## Pd
DFT-LDA results
cell volume per atom: 14 Å^3/atom
lab value: volume = 14.75 Å³/atom (diffraction)

## GeSi5N8 (space group I-4), neutral N vacancy (next to 3 Si), calculated in a cell of 28 atoms
AM05 results
remark: doubtful
total magnetization of the cell: 0.333 Bohr magnetons
highest spin magnetic moment among all atomic sites: 0.126 Bohr magnetons

## (11-20)-oriented YSc surface (space group P-6m2), 13.8 Å thick layer
DFT (PBEsol) results
mean distance to the closest neighbouring atom: 3.253 Å
film thickness (nucleus to nucleus): 12.20 Å
min. internuclear distance: 3.177 Å

## Cu2SO4 (space group Fddd), freestanding sheet, 2-layer stack
PBE0+D3(BJ)-ATM results
computed E_gap: 4.1 eV